Calculated properties

Li2AgAlN2 (Pmn2_1) | DFT-PBE | lattice parameter a: 3.218 Å | b-axis length: 8.269 Å | lattice parameter c: 4.843 Å
Zr3C2 (R-3c), N substituting for C, 6.25% N | DFT-r2SCAN | lattice parameter a: 5.742 Å | lattice parameter c: 16.20 Å | mean dopant–neighbour distance over the 6 closest atoms: 2.317 Å | lattice volume change on a per-atom basis: -0.430 %
BiSbSeTe2 (R3m) | PBE+D3(BJ) | lattice parameter a: 4.249 Å | lattice parameter c: 29.22 Å | density: 7.251 g cm⁻³ | ⟨dNN⟩: 2.988 Å | avg. interlayer spacing: 9.741 Å
Ti2ZnSi (Pmmm) | DFT-PBEsol | lattice parameter a: 2.741 Å | b-axis length: 3.844 Å | lattice parameter c: 5.461 Å | density: 5.460 g cm⁻³ | ⟨dNN⟩: 2.707 Å | avg. distance from Ti to its 12 NNs: 2.730 Å
TaNbC2 (R-3m), W atom occupying a Nb lattice site, 1 in 7 | DFT-PBE | lattice parameter a: 3.164 Å | lattice parameter c: 15.49 Å | mean dopant–neighbour distance over the 6 closest atoms: 2.227 Å | lattice volume change on a per-atom basis: -0.550 %
Ga6P5As (Cm), Zn substituting for Ga (site 5 of 6), 1 in 18 | DFT-PBE | lattice parameter a: 13.15 Å | b-axis length: 3.892 Å | lattice parameter c: 11.19 Å | mean dopant–neighbour distance over the 4 closest atoms: 2.409 Å | lattice volume change on a per-atom basis: -0.237 %
Ba3P (P-31m), La atom occupying a Ba lattice site, 1 in 18 | DFT-r2SCAN | lattice parameter a: 8.125 Å | lattice parameter c: 8.041 Å | mean dopant–neighbour distance over the 2 closest atoms: 2.786 Å | lattice volume change on a per-atom basis: -2.346 %
Pt2CdSn (P-6m2) | DFT-PBE | lattice parameter a: 4.145 Å | lattice parameter c: 5.604 Å | density: 12.38 g cm⁻³ | ⟨dNN⟩: 2.770 Å | shortest interatomic contact: 2.767 Å
Pd | DFT-PBEsol | lattice parameter a: 3.873 Å; vs experiment: a = 3.891 Å
PbB2GeO6 (R-3) | DFT-PBEsol | lattice parameter a: 4.806 Å | lattice parameter c: 16.55 Å
Pb5S4Se (C2/m) | DFT-r2SCAN | lattice parameter a: 14.10 Å | b-axis length: 4.253 Å | lattice parameter c: 10.42 Å | density: 7.586 g cm⁻³ | ⟨dNN⟩: 2.987 Å | lattice parameter β (conventional cell): 119.5 degrees
ScSi2TaO8 (I-4m2), Ge atom occupying a Si lattice site (site 1 of 2), 1 in 6 | DFT-r2SCAN | lattice parameter a: 6.513 Å | lattice parameter c: 5.966 Å | mean dopant–neighbour distance over the 4 closest atoms: 1.725 Å | lattice volume change on a per-atom basis: 1.429 %